First-principles data

compound  symmetry  case  functional  result  experiment
urea phase IV (CH₄N₂O)  -  at a pressure of 2 GPa  TASK  calculated direct gap E_g,dir 6.809 eV  -
CaZnOS  P63mc  -  GGA-PBEsol  calculated direct gap E_g,dir 2.745 eV  band gap 3.7 eV (hexagonal)
In₂PdHg₂Cl₈  C2/m, monoclinic  -  DFT-LDA  calculated direct gap E_g,dir 1.218 eV  -
orthorhombic perovskite cadmium titanate  Pnma, orthorhombic  uniaxially strained by +1.6% along [001]  optB88-vdW  calculated direct gap E_g,dir 2.201 eV  unstrained CdTiO3 (Pnma): band gap 2.8 eV (powder, diffuse reflectance)
Pd₂GeS₆  C2/m, monoclinic  -  HSE06+D3(BJ)  calculated direct gap E_g,dir 1.381 eV  -
AlBiO₃  C2/m, monoclinic  -2% isotropic strain within the (001) plane  HSE  calculated direct gap E_g,dir 3.842 eV; median of the optical transition energies 7.738 eV  -
Pb3MgS4  P4/mmm  +3% biaxial strain in the (001) plane  GGA-PBEsol  calculated direct gap E_g,dir 0.277 eV  -
Sr₂CoTaO₆  Fm3̄m, cubic  -  r²SCAN  calculated direct gap E_g,dir 1.618 eV  -
chalcopyrite CuBSe₂  -  at a pressure of 3 GPa  HSE  calculated direct gap E_g,dir 2.328 eV; direction-averaged hole mass m_h (harmonic mean) 0.381 m_0  -
β-InSe  P63/mmc  -  rev-vdW-DF2  calculated direct gap E_g,dir 0.228 eV  band gap 1.34 eV (single crystal, 17 K, optical absorption edge)
RbAgSiCl₆  P312, trigonal  -  HSE  calculated direct gap E_g,dir 4.300 eV; median of the optical transition energies 10.99 eV  -
C4H5N3O2  P1  at 6 GPa  rVV10  calculated direct gap E_g,dir 1.629 eV  -